Simulation summary

Calculations on Zr2SnS2Se4 (P3m1) with evGW0@r²SCAN yield a calculated E_g of 1.17 eV.

Calculations on LiLa2AgO2Se2 (P-4m2) with HSE06 hybrid DFT yield a calculated E_g of 3.00 eV.

Calculations on anatase (titanium(IV) oxide) (shear strain of +1.5% between the [100] and [001] directions) with HSE06 hybrid DFT yield a calculated E_g of 3.64 eV. Experiment gives unstrained TiO2 (anatase, I41/amd) a band gap of 3.2 eV.

With optB86b-vdW, we obtain for cubic NbPdCu4 (F-43m) a calculated E_g of 0.00 eV.

With HSE06 hybrid DFT, we obtain for cubic Nb6IrSn (Pm-3) a calculated E_g of 0.00 eV.

With LDA (VWN), we obtain for trigonal InAl5AsSb5 (P3m1) a calculated E_g of 0.37 eV.

With r2SCAN meta-GGA, we obtain for orthorhombic Li5NBr2 (Immm) (shear strain of +1.12% between the [010] and [100] directions) a calculated E_g of 2.73 eV.

With HSE12s, we obtain for monoclinic Sc2CuAl3 (Cm) (in the unit cell of Y2CuAl3) a calculated E_g of 0.00 eV.

Calculations on tetragonal Ta4Au (I4/m) ((110) plane strained biaxially by -1%) with r2SCAN meta-GGA yield a calculated E_g of 0.00 eV.

With HSE06 hybrid DFT, we obtain for tetragonal SrBe2P2 (I4/mmm) a calculated E_g of 1.33 eV.

Calculations on Ta2MoW3 (Cmmm) with HSE06 hybrid DFT yield a calculated E_g of 0.00 eV.

With MS2, we obtain for TaMoVCrC2 (P4mm) (+1% uniaxial strain along [110]) a calculated E_g of 0.00 eV.

With DFT (PBEsol), we obtain for trigonal PdAuIn2 (P-3m1) (biaxially strained by +3% in the (0001) plane, cell otherwise fixed) a calculated E_g of 0.00 eV.

With HSE06 hybrid DFT, we obtain for rhombohedral LiAlS2 (lithium aluminum disulfide) (R-3m) (in the unit cell of LiRhS2) a calculated E_g of 3.34 eV.

Calculations on tetragonal TaRuRh2 (P4/mmm) with PBEsol+DMFT yield a calculated E_g of 0.00 eV.

Calculations on tetragonal BaSrCa2As2O (I4mm) with HSE06 hybrid DFT yield a calculated E_g of 1.42 eV.